Simulation summary

| Compound | Space group | Case | measured | Theory | Remark | Result |
|---|---|---|---|---|---|---|
| orthorhombic ordered Hf<sub>0.5</sub>Ti<sub>0.5</sub>O<sub>2</sub> | #30 | ε<sub>biax</sub> = +2.4% in the (001) plane | - | PBE0 | - | theoretical smallest direct gap 5.229 eV |
| Zn3InGaO6 | R3m | - | Zn3InGaO6 (amorphous): optical gap 2.95 eV (298 K, nominal target composition, film Zn content differs, Tauc plot) | DFT (PBE) | - | theoretical band gap 0.95 eV |
| orthorhombic perovskite barium metatitanate | - | uniaxially strained by +3% along [010] | BaTiO3 (Amm2): a = 3.99, b = 5.669, c = 5.682 Å (diffraction, on the paper's own axes); unstrained BaTiO3 (perovskite, P4mm): density 6.02 g/cm³ | DFT (PBEsol) | - | lattice constant a 3.914 Å; lattice constant b 5.855 Å; lattice constant c 5.740 Å; density 5.887 g/cm³; mean distance to the nearest neighbour 2.054 Å; shortest distance from O to its first shell of neighbours 1.853 Å |
| monoclinic ordered MoS<sub>0.5</sub>SeTe<sub>0.5</sub> | #6 | uniaxially strained by -2% along [010] | - | r2SCAN+D3(BJ) | - | theoretical band gap 0.78 eV |
| SnBiSbTe4 | - | sheet, -1.5% biaxial strain in its plane | - | DFT (PBEsol) | - | mean distance to the nearest neighbour 3.045 Å; height between the outermost atoms 11.27 Å; shortest distance from Bi to its first shell of neighbours 3.023 Å; longest distance from Bi to its first shell of neighbours 3.228 Å |
| cubic SiV | #216 | - | - | DFT (PBE) | doubtful | spin polarisation near the Fermi level 44.37 % |
| orthorhombic N<sub>6</sub>Sc<sub>5</sub>Y | #47 | - | - | PET-MAD-S 1.6 (machine-learned potential) | - | volume 11.8 Å³ per atom |
| cubic disilver oxide | - | - | optical gap 1.34 eV (roughly, from a Tauc plot that assumes an indirect gap, at an unstated temperature, by diffuse reflectance, on a powder) | PBEsol+D3(BJ) | - | theoretical band gap 0.00 eV |
| trigonal ordered Mg<sub>0.25</sub>Cd<sub>0.25</sub>Zn<sub>0.5</sub>S | #156 | ε<sub>biax</sub> = +0.75% in the (0001) plane | - | DFT (r2SCAN) | - | lattice constant a 3.966 Å; lattice constant c 12.89 Å; density 3.743 g/cm³; mean distance to the nearest neighbour 2.381 Å; shortest distance from Mg to its first shell of neighbours 2.428 Å; longest distance from Mg to its first shell of neighbours 2.455 Å |
| orthorhombic ordered Sn<sub>0.5</sub>Ge<sub>0.25</sub>Si<sub>0.25</sub> | #25 | - | - | MACE-MPA-0 (machine-learned potential) | without LO-TO splitting | highest zone-center phonon 291 cm⁻¹ |
| 10H-carborundum | #156 | uniaxially strained by -3.6% along [0001] | unstrained SiC (P3m1): volume 10.34 Å³/atom (diffraction) | EDIP (force field) | - | volume 10.2 Å³ per atom |
| Na3LiCl3I | R3m | +2% biaxial strain in the (0001) plane | - | DFT (PBEsol) | - | electron effective mass 0.38 electron masses |
| monoclinic O<sub>4</sub>TiV | #7 | - | - | DFT (PBE) | - | density of states within about 0.4 eV of the Fermi level 0.345 states/eV per atom; spin polarisation near the Fermi level 89.81 %; largest spin moment on one atom 0.748 μB |
| monoclinic ordered Ga<sub>0.5</sub>Al<sub>0.5</sub>As<sub>0.5</sub>P<sub>0.5</sub> | #8 | uniaxially strained by +3% along [100] | - | DFT (PBEsol) | - | theoretical band gap 1.23 eV |
| rhombohedral NbSSe | #160 | fixed MoSSe cell | - | PBE+D3(BJ) | - | density of states within about 0.2 eV of the Fermi level 0.851 states/eV per atom; mean Fermi velocity 2.397 10⁵ m/s; shear modulus (Hill average) 33.05 GPa; Young's modulus (Hill average) 85.25 GPa; elastic constant C11 204.6 GPa; elastic constant C12 72.23 GPa |
| B2 PdZn | - | - | - | DFT (PBEsol) | - | density of states within about 0.2 eV of the Fermi level 0.421 states/eV per atom; mean Fermi velocity 6.626 10⁵ m/s |
| Y6TaNbO14 | C2/m | +0.75% biaxial strain in the (010) plane | - | DFT (PBE) | - | lattice constant a 10.62 Å; lattice constant b 7.402 Å; lattice constant c 7.565 Å; density 5.761 g/cm³; mean distance to the nearest neighbour 2.104 Å; shortest distance from Y to its first shell of neighbours 2.199 Å |
| L12 MnNi<sub>3</sub> | - | - | ordered moment 3.18 μB (for Mn, ordered alloy, average Mn moment) | DFT (PBE) | - | density of states within about 0.2 eV of the Fermi level 1.024 states/eV per atom; spin polarisation near the Fermi level 5.79 %; largest spin moment on one atom 3.116 μB |
| HfZrO4 | P-4m2 | - | - | HSE06@PBE | - | theoretical band gap 6.27 eV |
| tetragonal HfO<sub>4</sub>V | #115 | - | - | DFT (r2SCAN) | - | formation energy -3.10 eV per atom |
| monoclinic Ni<sub>3</sub>Pd | #12 | uniaxially strained by +2.4% along [001] | unstrained Ni0.75Pd0.25 (alloy, Fm-3m): saturation moment per atom 0.59 μB | DFT (PBE) | - | magnetic moment 0.59 μB per atom |
| orthorhombic Ca<sub>2</sub>O<sub>6</sub>SnTi | #25 | - | - | MACE-MPA-0 (machine-learned potential) | - | volume 13.1 Å³ per atom |
| orthorhombic FeNi | #59 | - | - | LDA (VWN) | - | theoretical band gap 0.00 eV |
| orthorhombic ordered Sn<sub>0.25</sub>Ge<sub>0.5</sub>Si<sub>0.25</sub>O<sub>2</sub> | #71 | - | - | MACE-MPA-0 (machine-learned potential) | - | volume 10.0 Å³ per atom |
| Mg2CdZn3Te6 | P3m1 | - | - | DFT (PBEsol) | - | density 5.055 g/cm³; mean distance to the nearest neighbour 2.679 Å; lattice constant a 4.417 Å; lattice constant c 21.83 Å; mean distance from the Cd site to its 4 nearest neighbours 2.775 Å |
| 4H-zinc monosulfide | - | - | volume 19.81 Å³/atom (4-layer polytype, diffraction) | DFT (r2SCAN) | - | volume 19.6 Å³ per atom |
| orthorhombic ordered Hf<sub>0.25</sub>Zr<sub>0.75</sub>O<sub>2</sub> | #38 | - | - | SevenNet-l3i5 (machine-learned potential) | - | volume 11.6 Å³ per atom |
| cubic CsI<sub>6</sub>RbSn | #216 | uniaxially strained by +2.25% along [111] | - | DFT (PBEsol) | - | theoretical band gap 0.00 eV |
| zinc-blende aluminium arsenide | - | - | volume 22.67 Å³/atom (diffraction) | CHGNet 0.3.0 (machine-learned potential) | - | volume 23.6 Å³ per atom |
| tetragonal CaCoP | #109 | - | - | DFT (PBE) | - | formation energy -0.75 eV per atom |
| orthorhombic AlAsLaP | #25 | fixed InAlPAs cell | - | DFT (PBE) | - | theoretical band gap 0.22 eV |
| HfCo2 | Fd-3m | at 6 GPa | - | PET-OMAD-S (machine-learned potential) | without LO-TO splitting | highest zone-center phonon 347 cm⁻¹ |